According to HSE06, monoclinic WTi3O8 (C2/m) has a calculated band gap of 0.00 eV.

At the PBE level, MnFePd3Ni3 (P-4m2) (+1% uniaxial strain along [110]) shows a mean transverse strain of -0.287 %.

According to PBEsol, RbAgO (I4/mmm) (started as I-4m2) has an energy relative to the I4/mmm structure of 0.00 meV/atom.

According to HSE03, c-hafnia has a calculated smallest direct gap of 5.106 eV. In the lab, HfO2 (monoclinic, P21/c) shows a smallest direct gap of 5.61 eV (powder, 300 K, diffuse reflectance).